DFT results

Compound	Space group	Case	Method	Remark	Conduction band minimum below the vacuum level [eV]	observed
Te	-	film, in (10-11) orientation,, ~10 Å thick, outermost Te replaced by Se	GGA-PBE	-	4.72	-
Pb2ZrTiO6	Amm2	(010) surface, 12.0 Å film	BLYP	-	2.59	-
BiSb3Se2Te4	Cm, no. 8	atomically thin sheet, 2 monolayers	r2SCAN+D4	doubtful	4.28	-
Al2CrMnO4Cl4	Fmm2, no. 42	atomically thin sheet, 2 monolayers	vdW-DF-cx	doubtful	6.06	-
AlInO3(1 0 0) surface	C2/m, no. 12	6.3 Å thick film	GGA-PBEsol	-	4.16	-
SnO2	-	film, in (001) orientation,, ~8 Å thick, outermost Sn replaced by Hf	GGA-PBEsol	-	3.45	-
rock salt SnSe(0 0 1) surface	-	6.0 Å thick film	GGA-PBEsol	-	3.44	SnSe (orthorhombic (GeS-type, Pnma)): electron affinity = 4.03 eV ((100) face, photoemission plus optical absorption)
4H-SiC(10-10) surface	-	H-terminated 8.0 Å slab	HSE06@PBE	-	1.87	-
InScSb2Te6	-	atomically thin sheet	GGA-PBEsol	doubtful	4.75	-
SbGaSe2S	-	atomically thin sheet	GGA-PBEsol	doubtful	4.86	-
Si3AsP2	-	atomically thin sheet	HSE	doubtful	3.63	-
ordered In0.5Ga0.5P(1 0 0) surface	Pmn21, no. 31	4.0 Å thick film	HSE06@PBE	-	3.43	-